Computed values

Within HSE06@PBE, ordered W0.5Mo0.5Te2 (No. 164) is found to have a calculated band gap of 1.11 eV.
Within HSE06@PBE, ordered W0.5Mo0.5O3 (No. 11) ((001) in-plane biaxial strain of +2.25%) is found to have a calculated band gap of 3.09 eV.
spinel Si3N4 was studied in WC, where its calculated band gap equals 3.22 eV. As measured, it has a band gap of 4.85 eV (powder, soft X-ray emission and absorption).
Within GW (G₀W₀@PBE), AsF5 (I4/m) (+1% biaxial strain in the (001) plane) is found to have a calculated band gap of 7.78 eV.
PtNiSi2 (Pmn21) (+0.5% uniaxial strain along [010]) was studied in PBEsol, where its calculated band gap equals 0.00 eV.
Within HSE06@PBE, CsAgMgSe2 (No. 115) is found to have a calculated band gap of 1.29 eV.
Within rVV10, SnPtSe4 (No. 164) (-1.5% equibiaxial strain in (0001), other strain components zero) is found to have a calculated band gap of 0.00 eV.
Within AM05, ZnSnN2 (No. 160) is found to have a calculated band gap of 0.00 eV.
Sr2MnO3Cl (No. 129) (NSP calculation) was studied in rSCAN, where its calculated band gap equals 0.00 eV.
ordered Cd2P3I0.5Cl0.5 (No. 5) was studied in PW91, where its calculated band gap equals 1.11 eV.
Within PBE+D3(BJ), tsumoite (BiTe) (+1.5% shear deformation between [0001] and [1-100]) is found to have a calculated band gap of 0.00 eV.
CsCrP2Se7 (No. 5) (+1% uniaxial strain parallel to [100]) was studied in HSEsol, where its calculated band gap equals 2.01 eV.
Ga3P2As (No. 44) (+2.4% uniaxial strain parallel to [001]) was studied in GW (G₀W₀@PBE), where its calculated band gap equals 1.73 eV.
Within LDA, Sc3InGa2N6 (No. 156) is found to have a calculated band gap of 0.96 eV.
Within WC, AlBN2 (No. 156) is found to have a calculated band gap of 3.97 eV.
A sheet of Sb6STe8 (+0.8% biaxial strain in its plane) was studied in HSE03, where its calculated band gap equals 0.76 eV.